We ran r²SCAN+rVV10 on Cu2RuTe3 [C2/m, No. 12] and found that its density is 7.74 g cm⁻³, its energy relative to competing phases is 172 meV/atom, its E_coh per atom is 3.81 eV per atom and its DOS at E_F is 0.37 per eV per atom.
When RbCdInBi2 [P2/m] is calculated with r²SCAN+rVV10, the density is 6.72 g cm⁻³, the energy relative to competing phases is 10 meV/atom, the E_coh per atom is 2.26 eV per atom and the DOS at E_F is 0.09 per eV per atom.
We ran r²SCAN+rVV10 on YPSe3 [P21, No. 4] and found that its calculated band gap is 1.6 eV.
We ran r²SCAN+rVV10 on TiMn3RuP4 [P21/m, No. 11] and found that its site magnetic moment (max.) is 2.49 Bohr magnetons, its saturation magnetisation μ_0M_s is 0.00 T, its abs(P(E_F)) is 0.00 % and its magnetic energy difference ΔE = E_other − E_FM (lowest-energy other order) is -20 meV per magnetic atom.
We ran DFT-r2SCAN on BaB5O4 [Pmn21, No. 31] and found that its net magnetic moment μ is 0.0 Bohr magnetons per atom.
When MgZnNiPtS4 [Pm] is calculated with r²SCAN+rVV10, the formation energy is -0.9 eV per atom.
When MnTiN2 [P3m1, No. 156] is calculated with DFT-r2SCAN, the density is 5.11 g cm⁻³, the energy relative to competing phases is 45 meV/atom and the E_coh per atom is 5.60 eV per atom.
We ran DFT-PBEsol on Hf3V8Mn [P-4m2, No. 115] and found that its G is 23 GPa and its Young's modulus E is 66 GPa.
When beta-Si3N4 is calculated with DFT-r2SCAN, the mean atomic volume is 10 Å³ per atom. As measured, it has a volume of 10.39 Å³/atom (150 K, diffraction).
We ran DFT-r2SCAN on Cu3AlO6 [P-3m1, No. 164] and found that its mean atomic volume is 10 Å³ per atom.
We ran r²SCAN+rVV10 on TaSe [P21/m, No. 11] and found that its mean atomic volume is 20 Å³ per atom.
When MgNiZrO4 [Pmma, No. 51] is calculated with r²SCAN+U, the density is 4.93 g cm⁻³ and the energy relative to competing phases is 58 meV/atom.